First-principles data

- HfPt5Al in P4/mmm, #123: DFT (PBEsol) (remark: without LO-TO splitting) highest optical phonon frequency at Γ 377 cm^-1
- CsTlO2 in R-3m, #166, -1.5% biaxial strain parallel to (0001): DFT (PBEsol) lowest Γ-point phonon frequency excluding acoustic modes (imaginary reported as negative) 51.80 cm^-1, relative permittivity ε_r (electronic contribution, averaged over directions) 5.574, orientationally averaged refractive index in the long-wavelength limit 2.361
- Pt2Ge3SeTe4 in Imm2, #44: DFT (PBEsol) lowest Γ-point phonon frequency excluding acoustic modes (imaginary reported as negative) 42.69 cm^-1
- MgTi2Sn in P4/mmm: PET-MAD-S 1.6 (machine-learned potential) lowest Γ-point phonon frequency excluding acoustic modes (imaginary reported as negative) 165.3 cm^-1
- 2H-SiC in P63mc: SevenNet-0 (machine-learned potential) V/N 10.5 Å³/atom; vs experiment: volume = 10.34 Å³/atom (diffraction)
- BaY2S2Se2 in Cccm, #66: DFT (PBEsol) static dielectric constant κ 11.2
- titanium trisulfide (TiS3) in Cmcm, #63, -1.5% biaxial strain parallel to (010): r2SCAN+D3(BJ) (remark: without LO-TO splitting) highest optical phonon frequency at Γ 569 cm^-1; vs experiment: unstrained TiS3 (P21/m): highest zone-centre phonon = 559 cm⁻¹ (Ag diatomic S-S stretch, Raman)
- SrHOBr in P3m1, #156: DFT (r2SCAN) V/N 19.5 Å³/atom
- Bi2OS2 in Ibam, #72, [100], [001] shear strain component = +3%: DFT (r2SCAN) ΔE vs. the undeformed cell -0.012 meV atom⁻¹, shear component of the stress tensor 0.309 GPa
- MgCoMn3O8 in P63mc, #186: DFT-LDA (remark: not the ground state) magnetic moment 0.92 μB per atom
- BaCd3Sn2O8 in Pm, #6: r2SCAN+D3(BJ) (remark: doubtful) hole effective mass (harmonic mean over directions) 2.564 m₀
- In5PBi2Sb2 in R3m, #160: hybrid DFT (HSE06) (remark: doubtful: it includes the strain energy of another functional's geometry) formation energy per atom -0.13 eV per atom
- molybdenum trifluoride (MoF3) in C2/m, #12: r2SCAN+rVV10 theoretical density 5.539 g cm⁻³, average nearest-neighbor distance 2.035 Å, length of lattice vector a 4.565 Å, lattice constant b 7.903 Å, c 5.311 Å, conventional unit cell angle β 106.8 °; vs experiment: MoF3 (VF3 type, rhombohedral, R-3c): density = 4.64 g/cm³ (powder, directly observed density, not X-ray)
- nickel tungstate (NiWO4) in P-1, #2: DFT (r2SCAN) (remark: not the ground state) V/N 10.6 Å³/atom; vs experiment: NiWO4 (P2/c): volume = 10.65 Å³/atom (diffraction)
- CdZn7Se2Te6 in Pmm2, #25: DFT (PBEsol) V/N 27.2 Å³/atom
- HfTi3Ge2 in I4mm: hybrid DFT (HSE06) lowest Γ-point phonon frequency excluding acoustic modes (imaginary reported as negative) 106.4 cm^-1